Computed values

| Compound | Symmetry | Case | experiment | Theory | Calculated band gap [eV] |
|---|---|---|---|---|---|
| TaVMo2P4 | Pmm2 | - | - | DFT (LDA) | 0.00 |
| CsYOS | Pmm2 | - | - | HSE06@PBE | 2.40 |
| In3Al2P2Sb3 | Imm2 | - | - | TPSS | 0.32 |
| La5YO9 | P3m1 | (0001) plane strained biaxially by +1.2% | - | PW91 | 3.74 |
| LaLuTa2S8 | Cm | - | - | vdW-DF | 0.47 |
| HfTa2Si6 | C222 | (010) plane strained biaxially by +1.6% | - | WC | 0.00 |
| HfSn2GeO8 | Pm | - | - | PBE+U | 1.54 |
| BaAl2HfO6 | R32 | - | - | DFT (r2SCAN) | 3.79 |
| β-HfMo2O8 | C2/c | - | - | HSE06@PBE | 4.70 |
| HgZn2SeTe2 | P3m1 | - | - | r2SCANh | 0.99 |
| WTiMo2Te8 | Pmm2 | +0.75% uniaxial deformation along [100] | - | DFT (r2SCAN) | 0.00 |
| Zr2Co2BiSb | R3m | - | - | GW (G0W0@PBEsol) | 1.18 |
| Cs4AlNbBr12 | R-3m | - | - | HSE06@PBE | 1.73 |
| HfTiS4 | P-3m1 | (0001) plane strained biaxially by -2% | - | rSCAN | 0.39 |
| Sb2SeTe2 | R3m | (0001) plane strained biaxially by -1.6% | unstrained Sb2SeTe2 (R-3m): band gap = 0.34 eV (296 K, optical transmission) | PBE+D3(BJ) | 0.20 |
| CdZn4S5 | R3m | (0001) plane strained biaxially by -2.4% | CdZn4S5 (alloy, F-43m): band gap = 3.25 eV (film, 190 nm, optical absorption) | DFT (LDA) | 1.31 |
| YTaO4 | P-4m2 | at 4 GPa | YTaO4 (phase not stated) at ambient pressure: optical gap = 5.0 eV (luminescence excitation spectrum) | PBE0@PBE | 5.07 |
| Zn6SSe4Te | P3m1 | - | - | DFT (r2SCAN) | 0.83 |
| Mg4Se3S | Pm-3m | shear strain of +1.2% between the [001] and [110] directions | - | LDA (VWN) | 1.68 |
| Zn2PBr | R3m | - | - | DFT (LDA) | 0.00 |
| LiBiO3 | R-3c | on the lattice of LiNbO3 | unstrained LiBiO3 (Pccn): optical gap = 1.8 eV (diffuse reflectance) | AM05 | 1.11 |
| La2BiFeO6 | P-6m2 | - | - | DFT (PBE) | 0.00 |
| InAl3O6 | R3 | - | - | HSE06@PBE | 5.42 |
| Sn3Ge3N8 | C2 | -0.5% uniaxial strain along [100] | - | HSE06@PBE | 1.82 |